Calculated properties

- SnSi2O6 in C222: MACE-MPA-0 (machine-learned potential) cell volume per atom 16.5 A^3/atom
- tetragonal K1 O6 Ta1 Ti2 in No. 99, under 15 GPa: DFT-PBE (remark: not the ground state) cell volume per atom 11.6 A^3/atom
- CaSrSn2O6 in Fm-3m: DFT-PBE cell volume per atom 13.6 A^3/atom
- AuZn3SbO6 in R-3c: SevenNet-l3i5 (machine-learned potential) cell volume per atom 13.2 A^3/atom
- double perovskite Ca2MnReO6 in P21/c: PBE+U cell volume per atom 12.3 A^3/atom
- Al$_3$GaP$_4$ in Cm, #8: DFT-PBEsol cell volume per atom 20.4 A^3/atom
- Zn$_2$SSe in P3m1, #156, -0.75% equibiaxial strain in (0001): RPBE cell volume per atom 22.4 A^3/atom
- Ta4CoP in P4/mcc: DFT-PBE cell volume per atom 15.7 A^3/atom
- CoPtNi$_2$Si$_4$ in Pm, #6: SevenNet-l3i5 (machine-learned potential) cell volume per atom 12.8 A^3/atom
- hexagonal CdTe: LAK cell volume per atom 37.6 A^3/atom [measured: CdTe (F-43m): volume = 34.01 Å³/atom (diffraction)]
- Ga$_2$NAs in Cm, #8, +1% equibiaxial strain in (001): vdW-DF-cx cell volume per atom 17.3 A^3/atom
- ZrWN2 in P4/mmm, at 3 GPa: DFT-PBE cell volume per atom 11.0 A^3/atom
- InGaZnO$_4$ in R3m, #160: DFT (LDA) cell volume per atom 11.4 A^3/atom
- Fe$_3$Co$_2$Pt in Imma, #74, +1% equibiaxial strain in (001): DFT-PBE cell volume per atom 12.5 A^3/atom
- RbLiPb$_2$Cl$_6$ in P4/mmm, #123: PET-MAD-S 1.6 (machine-learned potential) cell volume per atom 36.0 A^3/atom
- SiSn in P63mc: optB88-vdW cell volume per atom 28.5 A^3/atom
- Sn2AlTaO6 in P4/mmm: MS2 cell volume per atom 11.9 A^3/atom
- Sr2TiZrO6 in Fm-3m: rigid-ion Morse (force field) cell volume per atom 13.1 A^3/atom
- PtAu$_2$ in I4/mmm, #139: EAM (force field) cell volume per atom 16.4 A^3/atom
- MgSiO$_3$ in Cm, #8: rigid-ion Morse (force field) (remark: doubtful: it relaxed to a cell whose proportions differ from the given one's by over 8%) cell volume per atom 10.1 A^3/atom [measured: MgSiO3 (Pbca): volume = 10.42 Å³/atom (diffraction)]
- Nb$_4$VN$_5$ in I4/m, #87: DFT-PBEsol cell volume per atom 10.2 A^3/atom
- CdGePAs in R3m, #160, under an applied pressure of 2 GPa: PBE+D3 cell volume per atom 24.0 A^3/atom
- TiN: rev-vdW-DF2 cell volume per atom 9.5 A^3/atom [measured: volume = 9.49 Å³/atom (diffraction)]
- NaLiY$_2$S$_4$ in P$\bar{1}$, #2, P$\bar{1}$ ordering: DFT-PBEsol (remark: doubtful: it relaxed to a cell whose proportions differ from the given one's by over 8%) cell volume per atom 20.8 A^3/atom
- Be$_5$Pd in F$\bar{4}$3m, #216, +1% equibiaxial strain in (110): DFT-PBE cell volume per atom 9.1 A^3/atom
- LaAlO3 in I4/mcm: DFT-PBEsol cell volume per atom 10.8 A^3/atom [measured: LaAlO3 (Pm-3m): volume = 11.08 Å³/atom (diffraction)]
- NbSiC$_2$ in P3m1, #156, +0.75% axial strain in the [1$\bar{1}$00] direction: DFT-PBEsol cell volume per atom 12.1 A^3/atom
- WReS$_2$Se$_2$ in P3m1, #156: PBE+D3(BJ) cell volume per atom 18.3 A^3/atom
- HfTi$_3$Si$_3$Ge in Pm, #6, +2.4% equibiaxial strain in (010): PET-OMAD-S (machine-learned potential) cell volume per atom 15.8 A^3/atom
- KBiS$_2$ in Imma, #74: revPBE cell volume per atom 28.0 A^3/atom [measured: KBiS2 (R-3m): volume = 27.18 Å³/atom (293 K, diffraction)]
- BaS$_2$ in C2/c, #15, +3% equibiaxial strain in (001): DFT-PBEsol cell volume per atom 29.0 A^3/atom [measured: unstrained BaS2 (C2/c): volume = 29.04 Å³/atom (diffraction)]
- Cd3Hg3Zn2Se8 in Cmm2: DFT-r2SCAN cell volume per atom 27.4 A^3/atom